Compound & Symmetry & System & Functional & Remark & Result & expt. \\
\hline
SnSi$_{2}$CGe$_{2}$ & P3m1, trigonal & - & PW91 & - & calculated E$_{g}$ 0.00 eV & - \\
cubic Si$_{3}$N$_{4}$ & - & - & WC & - & calculated E$_{g}$ 3.22 eV & band gap 4.8 eV (c (cubic)) \\
ordered NaCl$_{0.5}$Br$_{0.5}$ & R-3m, rhombohedral & - & PBEsol & without LO-TO splitting & top zone-centre optical mode 208 1/cm & - \\
PbSi$_{5}$C$_{3}$Ge$_{3}$ & Pm, monoclinic & - & PET-OMat-S (machine-learned potential) & without LO-TO splitting & top zone-centre optical mode 801 1/cm & - \\
Sb$_{3}$AlPAs$_{3}$ & Pm, monoclinic & at the lattice parameters of In$_{3}$AlPAs$_{3}$ & SCAN & - & density of states N(E) averaged over approximately E$_{F}$ ± 0.2 eV 0.379 states/eV per atom & - \\
PdPtV$_{6}$ & P4/mmm, tetragonal & biaxially strained by -0.5% in the (001) plane & MACE-MPA-0 (machine-learned potential) & - & strain energy 0.314 meV atom⁻¹; average of the two in-plane principal stresses (tension taken as positive) -0.723 GPa & - \\
SrRuO3 & Pnma & -1% uniaxial strain along [001] & SevenNet-l3i5 (machine-learned potential) & - & strain energy 0.509 meV atom⁻¹; σ (uniaxial, tension positive) -1.288 GPa & - \\
CdZnO2 & R3m & -1% biaxial strain in the (0001) plane & PBEsol0 & - & calculated E$_{g}$ 1.92 eV & - \\
ZnTe & F-43m & - & PBE & - & Poisson's ratio (Voigt–Reuss–Hill average) 0.283; polycrystalline longitudinal elastic wave velocity v$_{l}$ 3.695 km s⁻¹; v$_{t}$ (polycrystal) 2.034 km s⁻¹; Debye characteristic temperature from elastic data 217.4 K & Poisson's ratio 0.3 (isotropic average of measured elastic constants), longitudinal speed of sound 3.8 km/s (298 K), Debye temperature 225 K (from low-temperature elastic constants, on a single crystal) \\
AlInSc$_{3}$N$_{5}$ & R3m, rhombohedral & uniaxially strained by +1% along [1-100] & PBE & doubtful & electron effective mass m* 0.47 m_0 & - \\
Sn$_{2}$Co$_{3}$Mn$_{3}$ & Amm2, orthorhombic & -3% (001) biaxial strain, out-of-plane dimension fixed & PBE & - & net magnetization 1.20 μB per atom & - \\
Hf$_{2}$BaSrO$_{6}$ & P4/mmm, tetragonal & - & r2SCAN & - & calculated E$_{g}$ 4.33 eV & - \\
NaTl-type GaLi & - & - & LDA & doubtful & density of states N(E) averaged over approximately E$_{F}$ ± 0.2 eV 0.111 states/eV per atom & - \\
YGaAlN3 & Cm & - & HSE06@PBE & - & calculated E$_{g}$ (direct) 3.836 eV & - \\
TiSnBa$_{2}$O$_{6}$ & Fm-3m, cubic & biaxially strained by -1% in the (001) plane & rigid-ion Morse (force field) & - & lowest Γ-point phonon frequency excluding acoustic modes (imaginary reported as negative) 125.6 1/cm & - \\
GeScSb$_{3}$Te$_{7}$ & P3m1, trigonal & - & LDA & - & m$_{h}$* (harmonic average over directions) 0.139 m_0 & - \\
CdSrNa$_{2}$Sb$_{2}$ & Pmc2$_{1}$, orthorhombic & - & PBEsol & - & volume per atom 28.7 Å³ per atom & - \\
ZnSiPSb & R3m, rhombohedral & at the lattice parameters of ZnSiPBi & PBEsol+D3(BJ) & - & DOS at E$_{F}$ 0.520 states/eV per atom; Fermi-surface average of v$_{F}$ 4.488 10⁵ m/s & - \\
low cristobalite (SiO$_{2}$) & - & +2% axial strain along [110] at fixed cross-section & non-SCC DFTB (tight binding) & - & strain energy 1.114 meV atom⁻¹; σ (uniaxial, tension positive) 1.330 GPa & - \\
Ru$_{2}$B$_{3}$ & P6$_{3}$/mmc, hexagonal & biaxially strained by +1% in the (0001) plane & r2SCAN & - & density of states N(E) averaged over approximately E$_{F}$ ± 0.2 eV 0.194 states/eV per atom; strain energy 3.658 meV atom⁻¹; average of the two in-plane principal stresses (tension taken as positive) 5.940 GPa & - \\
ordered Mg$_{0.5}$Hg$_{0.5}$S & P-4m2, tetragonal & biaxially strained by -1.2% in the (001) plane & PBE & - & volume per atom 24.7 Å³ per atom & - \\
InS & - & sheet, -2.4% uniaxial strain along a shortest lattice vector & CHGNet 0.3.0 (machine-learned potential) & - & strain energy 1.104 meV atom⁻¹; uniaxial stress (tension positive) -0.407 N/m & - \\
orthorhombic ZnSiN2 & Pna21 & - & GLLB-SC & - & calculated E$_{g}$ 4.98 eV & - \\
NbW2Mo & Pmmm & -1% biaxial strain in the (001) plane & PET-OMat-S (machine-learned potential) & - & volume per atom 16.4 Å³ per atom & - \\